Computed values

We ran PBE on NbTiSr<sub>2</sub>O<sub>6</sub> (space group P4/mmm) and found that its E<sub>form</sub> is -3.0 eV atom⁻¹.

We ran SevenNet-0 (machine-learned potential) on Fe<sub>4</sub>MnW (space group P6<sub>3</sub>mc) and found that its E<sub>form</sub> is 0.0 eV atom⁻¹.

We ran PBE+D3(BJ) on TaAsCl (space group P-6m2) (P-6m2-ordered, unlike-pair fraction 0%) and found that its E<sub>form</sub> is -0.5 eV atom⁻¹.

We ran PBE on Nb<sub>4</sub>AsP<sub>3</sub> (space group Cm) and found that its E<sub>form</sub> is -0.9 eV atom⁻¹.

When GaInY<sub>3</sub>N<sub>5</sub> (space group R3m) is calculated with r²SCAN+rVV10, the E<sub>form</sub> is -1.2 eV atom⁻¹.

When Pt<sub>2</sub>AlCuF<sub>12</sub> (space group P-1) is calculated with WC (remark: doubtful: it includes the strain energy of another functional's geometry), the E<sub>form</sub> is -1.8 eV atom⁻¹.

When Sc<sub>2</sub>CO (space group P-6m2) is calculated with PBE, the E<sub>form</sub> is -1.8 eV atom⁻¹.

When TaMo2ReS8 (space group P2/m) is calculated with r²SCAN+D3(BJ), the E<sub>form</sub> is -0.8 eV atom⁻¹.

We ran r2SCAN on AlBiPAs (space group P3m1) and found that its E<sub>form</sub> is -0.2 eV atom⁻¹.

We ran rVV10 on In<sub>2</sub>NP (space group P-6m2) and found that its E<sub>form</sub> is 0.6 eV atom⁻¹.

We ran PET-MAD-S 1.6 (machine-learned potential) on SiSn (space group Imm2) and found that its E<sub>form</sub> is 0.2 eV atom⁻¹.

We ran MACE-MPA-0 (machine-learned potential) on NiPdCo<sub>2</sub> (space group Cmmm) and found that its E<sub>form</sub> is 0.1 eV atom⁻¹.

We ran optB88-vdW on Ru<sub>9</sub>Nb<sub>2</sub>Ta (space group Cmmm) (remark: doubtful: it includes the strain energy of another functional's geometry) and found that its E<sub>form</sub> is -0.2 eV atom⁻¹.

We ran PET-OMat-S (machine-learned potential) on PbSnSi<sub>6</sub> (space group R3m) and found that its E<sub>form</sub> is 0.2 eV atom⁻¹.

We ran SCAN on Ga6AlSb7 (space group Cm) (remark: doubtful: it includes the strain energy of another functional's geometry) and found that its E<sub>form</sub> is -0.2 eV atom⁻¹.

We ran PBEsol on SnCu<sub>2</sub>S<sub>3</sub> (space group Cm) (Cm ordering) and found that its E<sub>form</sub> is -0.3 eV atom⁻¹. Experiment gives SnCu2S3 (phase not stated) a formation enthalpy of -263.79 kJ/mol (298 K, from measured reaction enthalpy plus reference data).

When w-BN is calculated with LDA, the E<sub>form</sub> is -1.6 eV atom⁻¹. When it is measured, the formation enthalpy is -263.2 kJ/mol, or -1.364 eV/atom (powder, 298.15 K, fluorine bomb calorimetry).

We ran PBEsol on Ge<sub>8</sub>SSe<sub>7</sub> (space group Pm) (remark: doubtful: it includes the strain energy of another functional's geometry) and found that its E<sub>form</sub> is -0.2 eV atom⁻¹.

When SnTiS<sub>4</sub> (space group Cmmm) is calculated with r2SCAN (remark: doubtful: it includes the strain energy of another functional's geometry), the E<sub>form</sub> is -0.8 eV atom⁻¹.

We ran MACE-MPA-0+D3(BJ) (machine-learned potential) on SnZnPAs (space group I2<sub>1</sub>2<sub>1</sub>2<sub>1</sub>) and found that its E<sub>form</sub> is -0.2 eV atom⁻¹.

When HfZr2VSe8 (space group P3m1) is calculated with rev-vdW-DF2, the E<sub>form</sub> is -1.2 eV atom⁻¹.

We ran PBE on Be<sub>3</sub>PbO<sub>4</sub> (space group P-62c) and found that its E<sub>form</sub> is -2.2 eV atom⁻¹.

When ScB<sub>5</sub>N<sub>6</sub> (space group P-62m) is calculated with revTPSS (remark: doubtful: it includes the strain energy of another functional's geometry), the E<sub>form</sub> is -0.9 eV atom⁻¹.

When Zr<sub>2</sub>SrBaO<sub>6</sub> (space group I-42m) is calculated with PBEsol (remark: doubtful), the E<sub>form</sub> is -3.4 eV atom⁻¹.